DFT results

We ran r2SCAN on cubic CuZn (space group Pm-3m) (keeping the AuZn lattice) (remark: without LO-TO splitting) and found that its highest optical phonon frequency at Γ is 108 cm⁻¹.
We ran PBEsol on tetragonal cesium superoxide (biaxial ε∥ = -2%, (001) plane) (remark: without LO-TO splitting) and found that its highest optical phonon frequency at Γ is 1190 cm⁻¹. As measured, unstrained CsO2 (I4/mmm) has a highest zone-centre phonon of 1134 cm⁻¹ (powder, 295 K, Raman).
When ZnLaYO4 (space group I4mm) is calculated with SevenNet-0 (machine-learned potential) (remark: without LO-TO splitting), the highest optical phonon frequency at Γ is 650 cm⁻¹.
When cubic ordered InAs₀.₇₅P₀.₂₅ (space group P-43m) is calculated with LDA (remark: doubtful; without LO-TO splitting), the highest optical phonon frequency at Γ is 302 cm⁻¹.
We ran PET-OMAD-S (machine-learned potential) on a two-dimensional (2D) nanosheet of stannous oxide (uniaxial ε = +2.4% along the shortest lattice translation) (remark: without LO-TO splitting) and found that its highest optical phonon frequency at Γ is 468 cm⁻¹.
We ran PBE+D3 on hexagonal lithium chloride (space group P6₃mc) (remark: without LO-TO splitting) and found that its highest optical phonon frequency at Γ is 385 cm⁻¹. In experiments on LiCl (Fm-3m), the highest zone-centre phonon is 201 cm⁻¹ (film, far-infrared transmission).
When marcasite-type osmium diantimonide (-2% uniaxial deformation along [100]) is calculated with r2SCAN (remark: without LO-TO splitting), the highest optical phonon frequency at Γ is 237 cm⁻¹.
When 2H-silicon carbide is calculated with PET-MAD-S 1.6 (machine-learned potential) (remark: without LO-TO splitting), the highest optical phonon frequency at Γ is 828 cm⁻¹. In experiments on SiC (3C (zinc blende), F-43m), the highest zone-centre phonon is 797.5 cm⁻¹ (292 K, FTIR reflectance).
When L12 TiCo₃ (space group Pm-3m) is calculated with PET-OMat-S (machine-learned potential) (remark: without LO-TO splitting), the highest optical phonon frequency at Γ is 289 cm⁻¹.
When CSi3O8 (space group P3) is calculated with SevenNet-l3i5 (machine-learned potential) (remark: without LO-TO splitting), the highest optical phonon frequency at Γ is 1251 cm⁻¹.
We ran SevenNet-0 (machine-learned potential) on KLaRuO4 (space group I4mm) (remark: without LO-TO splitting) and found that its highest optical phonon frequency at Γ is 505 cm⁻¹.
When tetragonal LaLiOS (space group P4/nmm) is calculated with PET-MAD-S 1.6 (machine-learned potential) (remark: without LO-TO splitting), the highest optical phonon frequency at Γ is 513 cm⁻¹.